crystal  symmetry  system  theory  remark  result  observed
Mg2AgF5  Cmcm, no. 63  -  vdW-DF2  -  volume 13.2 Å³/atom  -
C5H4Br2OS2  C2/c, no. 15  at 2 GPa  r2SCAN+D3(BJ)  without LO-TO splitting  highest zone-center phonon frequency 3213 cm-1  -
Ta2SnO6  C2/m  -2.4% biaxial strain in the (001) plane  r²SCAN  -  volume 14.2 Å³/atom  unstrained Ta2SnO6 (Cc): volume = 12.85 Å³/atom (diffraction)
MnPdPtO6  P-31c, no. 163  spins ferromagnetic  rev-vdW-DF2  -  volume 11.3 Å³/atom  -
Cs2LiTiCl6  P-3m1, no. 164  -  PBEsol  -  net magnetic moment 0.10 μB/atom  -
InGa3N3As  R3m  -  PET-OMAD-S (machine-learned potential)  -  volume 14.6 Å³/atom  -
Pd5Zn3  Cmmm, no. 65  -1.5% biaxial strain in the (010) plane  PBEsol  -  volume 13.8 Å³/atom  -
dicobalt trioxide  Ia-3, no. 206  -  PBEsol+DMFT  -  largest lasting moment of a d shell in the paramagnet 1.675 μB; largest instantaneous moment of a d shell 2.123 μB; mass enhancement of the quasiparticles 4.703  -